First-principles data

formula & space group & system & theory & result & observed \\
\hline
ordered Sn0.25Ge0.125Si0.625 & Cmm2, no. 35 & - & r2SCAN+SOC & average volume per atom 23.7 Å^3/atom & - \\
Nb2VMn3 & P4/mmm, no. 123 & biaxial ε_∥ = +2%, (110) plane & PBEsol & lowest zone-center optical phonon frequency (negative if imaginary) 92.77 cm⁻¹ & - \\
gamma-GeSi2N4 & - & pressure: 5 GPa & r2SCAN & computed bandgap 3.88 eV & - \\
SrPtSb & P63/mmc, no. 194 & - & r2SCAN & ΔH_f -1.07 eV/atom & - \\
ordered Sn0.5Si0.5 & Cm, no. 8 & - & MACE-MPA-0 (machine-learned potential) & average volume per atom 27.2 Å^3/atom & - \\
BaSrBiI & R3m, no. 160 & - & HISS & electron effective mass m* 0.39 m_0 & - \\
KGaGeSe2S2 & C2, no. 5 & - & r2SCAN & ΔH_f -0.82 eV/atom & - \\
GaAl4As4Sb & Imm2, no. 44 & - & HSE06 & computed direct gap E_g,dir 1.849 eV & - \\
Lu2PbCl2 & R-3m, no. 166 & - & r2SCAN+rVV10 & average volume per atom 27.1 Å^3/atom & - \\
ZnTe & F-43m & - & PBEsol & average κ_L at room temperature 22.08 W m-1 K-1; Tr(κ_L)/3 at room temperature with zero isotopic mass variance 23.30 W m-1 K-1 & thermal conductivity = 13.21 W/(m K) (295 K, photopyroelectric diffusivity and effusivity) \\
Na3H2F & Immm, no. 71 & - & HSE06 & compression modulus 31 GPa & - \\
Rb2TeCl4I2 & I4/m, no. 87 & - & HSE06 & electron effective mass m* 0.65 m_0 & - \\